First-principles data

DFT (PBEsol) gives a neutral Al vacancy in InAlO3 (space group P63/mmc, #194) (30-atom cell) a theoretical largest gap near EF of 2.267 eV and a theoretical HOMO-LUMO energy gap ΔEHL of 0.000 eV.
r2SCAN+SOC gives the (11-20) surface of TaNbN (space group P3m1, #156) (4.6 Å film) a density of states within about 0.2 eV of the Fermi energy of 0.639 states/eV per atom.
SevenNet-l3i5 (machine-learned potential) gives α-Ga2O3 (space group R-3c) a cell volume per atom of 10.1 Å3/atom. In the lab, Ga2O3 (C2/m) shows a volume of 10.44 Å³/atom (273 K, diffraction).
PET-OMat-S (machine-learned potential) gives C replacing P (3-fold site) in Au2P3 (space group C2/m, #12) (1 in 18) a substitution energy of 1.59 eV.
DFT (PBEsol) predicts that the (110) surface of thortveitite-type In2Ge2O7 (space group C2/m) (15.7 Å film) has a theoretical bandgap of 1.66 eV. Measurements on bulk In2Ge2O7 (C2/m) find a band gap of 4.43 eV.
DFT-LDA gives the (100) surface of SnGe (space group Pmna, #53) (6.4 Å film, hydrogen-capped) an E_vac − E_CBM of 3.98 eV.
DFT-LDA predicts that Ca2Pb3Sn3 (space group P-4m2, #115) has a theoretical bandgap of 0.00 eV.
r2SCAN meta-GGA gives MgSb2O6 (space group P42/mnm, #136) an elastic stiffness coefficient c11 of 254.5 GPa, an elastic stiffness coefficient c13 of 118.5 GPa, an elastic stiffness coefficient c33 of 410.8 GPa and an elastic stiffness coefficient c44 of 107.4 GPa.
DFT-LDA predicts that Bi2Te3 (space group R-3m, #166) has a theoretical bandgap of 0.18 eV. In the lab, it shows a band gap of 0.15 eV (0 K).
vdW-DF predicts that the (110) surface of Fe3Co2Ni (space group P4/mmm, #123) (8.0 Å film) has a density of states within about 0.2 eV of the Fermi energy of 0.702 states/eV per atom, a spin polarization P close to the Fermi level of -57.59 % and a max. atomic spin moment ms of 2.898 μ_B.
DFT-LDA predicts that Co10Ag3Pd (space group Pm) (remark: doubtful: it includes the strain energy of another functional's geometry) has an E_f of 0.33 eV/atom.
DFT-LDA predicts that the (11-20) surface of FePd (space group R-3m, #166) (6.7 Å film) has a theoretical bandgap of 0.00 eV.